DFT results

| compound | space group | case | method | result | lab value |
|---|---|---|---|---|---|
| ZrTa3C4 | Pmmm | Sc substituting for Zr, 1 in 4 | r2SCAN+SOC | substitution energy -0.22 eV | - |
| Ca2PtGe2 | C2/m | Sb substituting for Ge (4-fold site), 1 in 12 | HSE06 hybrid DFT | substitution energy -0.34 eV | - |
| Li2In2SiS6 | Cc | neutral In vacancy (site 2 of 2), 44-atom cell, from the pure elements | r2SCAN meta-GGA | ΔEf 4.63 eV | - |
| CuGa2AsTe2 | F222, #22 | - | r2SCAN meta-GGA | K0 59 GPa | - |
| Ca4PdIn | C2/c, #15 | (010) slab, film 13.8 angstroms in thickness | DFT (PBEsol) | work function Φ 2.99 eV | - |
| FePd3Ni4 | I4/mmm | - | HSE06 hybrid DFT | calculated band-gap energy 0.00 eV | - |
| TiNb2B2 | P4/mbm, #127 | (100) slab, film 12.2 angstroms in thickness | MACE-MPA-0 (machine-learned potential) | E_surf 2.75 J/m² | - |
| LiI | Fm-3m, #225 | - | DFT-LDA | calculated lowest direct band-gap energy E_dir 4.095 eV | band gap 6.1 eV (rock salt, mostly low-temperature values) |
| BaZrO3 | R-3c, #167 | (10-10) slab, film 3.4 angstroms in thickness | HSEsol | conduction band minimum below the vacuum level 1.52 eV | - |
| Ba8Rh3Ag | R-3m, #166 | V_Ba (q = 0) (next to 3 Rh), 24-site supercell, all Δμ = 0 relative to the elemental phases | DFT (PBEsol) | ΔEf 2.87 eV | - |
| CaNi4Sn2 | I4/mcm, #140 | (101) slab, film 8.1 angstroms in thickness | DFT (PBEsol) | density of states within about 0.2 eV of the Fermi energy 0.729 states/eV per atom | - |
| Nb2V3Fe | P63/mmc, #194 | Fe_Nb (q = 0), 36-site supercell, all Δμ = 0 relative to the elemental phases | PET-OMat-S (machine-learned potential) | ΔEf 1.29 eV | - |
| BaSr2Mn2Si4O14 | C2, #5 | - | DFT (PBEsol) | maximum local spin moment 3.611 μB | - |
| Cd3ZnS4 | R3m | neutral Cd vacancy (site 1 of 3), 32-atom cell | DSH | calculated widest band gap in the vicinity of the Fermi level 1.708 eV; maximum local spin moment 0.376 μB | - |
| Eu3Bi2S4F4 | I4/mmm | - | HSE06+D3(BJ) | net spin moment 1.59 μB per atom | saturation moment per atom 1.291 μB (polycrystal, saturation value of a Brillouin fit to M(H) at 5 K) |
| Pt2CuZn | I4/mmm, #139 | - | HSE06 hybrid DFT | density of states within about 0.2 eV of the Fermi energy 0.256 states/eV per atom; mean carrier speed at the Fermi energy 11.02 10⁵ m/s | - |